[PBE0] tetragonal Sr6SnPbO2 (strontium tin lead oxide) in #123, P4/mmm ordering, 33% unlike pairs (remark: doubtful: it includes the strain energy of another functional's geometry): energy relative to the Fm-3m order = -0.673 meV/atom
[r2SCAN] orthorhombic Ag-Cu-Au-Sn compound AgCuAu2Sn2 in #63, +1.2% biaxial strain parallel to (001): volume = 19 Å³/atom
[rigid-ion Morse (force field)] cubic SrSnO3 in Pm-3m, at 2.5 GPa: volume = 13 Å³/atom; vs experiment: SrSnO3 (Pnma) at ambient pressure: volume = 13.07 Å³/atom (diffraction)
[PBEsol] tetragonal BaSrHf2O6 (barium strontium hafnium oxide) in #123, +2.4% [110]/[001] shear strain (remark: doubtful: the result may have an error that comes from the set-up or the analysis): mean electron mass = 0.46 m_e
[LDA (VWN)] rhombohedral AgNiAsCl in #160: density of states within about 0.2 eV of the Fermi level = 0.653 states/eV per atom, mean Fermi velocity = 2.894 10⁵ m/s
[r²SCAN+D3(BJ)-ATM] TaIrO4 in P21/c, at 5 GPa (remark: doubtful): hole mass (harmonic mean over directions) = 1.151 m_e
[PBE] CuTe2Cl, 2D sheet, biaxial in-plane strain ε = +3.6%: ionization energy = 5.3 eV
[AM05] AlB2-type CrB2: density of states within about 0.2 eV of the Fermi level = 0.785 states/eV per atom, mean Fermi velocity = 2.948 10⁵ m/s, spin polarisation near the Fermi level = 30.35 %, largest spin moment on one atom = 0.235 μB; vs experiment: ordered moment = 0.5 μB (hexagonal C32 (AlB2-type), single crystal, for Cr, neutron scattering)
[PET-OMat-S+D3(BJ) (machine-learned potential)] InGaS2 in P-6m2: shear modulus (Hill average) = 23.33 GPa, Young's modulus (Hill average) = 57.41 GPa, elastic constant C11 = 96.06 GPa, elastic constant C12 = 32.47 GPa, elastic constant C13 = 9.25 GPa, elastic constant C33 = 50.20 GPa
[PBEsol] tetragonal Mg14CuMnO16 (magnesium copper manganese oxide) in #123, -0.8% biaxial strain parallel to (001) (remark: doubtful): net moment = 0.1 μB/atom
[PBEsol] tetragonal PbTiO3, in the BaTiO3 lattice: mean distance to the nearest neighbour = 2.018 Å, mean distance from the Pb site to its 12 nearest neighbours = 2.854 Å
[LDA] GeBi2Ga2Te7 in P-3m1, on the lattice of GeBi2Sb2Te7: density of states within about 0.4 eV of the Fermi level = 0.381 states/eV per atom
[PBEsol] rhombohedral Al2PAs in #160, in the Ga2PAs lattice: hole mass (harmonic mean over directions) = 0.282 m_e, shear modulus (Hill average) = 42.57 GPa, Young's modulus (Hill average) = 109.3 GPa, elastic constant C11 = 149.9 GPa, elastic constant C12 = 56.24 GPa
[PBE] PdAu in R-3m, +1.5% biaxial strain in the (0001) plane: density of states within about 0.2 eV of the Fermi level = 0.647 states/eV per atom, mean Fermi velocity = 4.989 10⁵ m/s
[PBE] triclinic Cs2Li2SiO4 in #2 (remark: doubtful): hole mass (harmonic mean over directions) = 4.211 m_e
[PBEsol] cubic Cs2KInI6 (cesium potassium indium iodide) in #225, under biaxial strain of +2.4% in the (001) plane, other dimensions fixed: energy relative to the unstrained cell = 4.550 meV/atom, mean in-plane stress, positive in tension = 0.640 GPa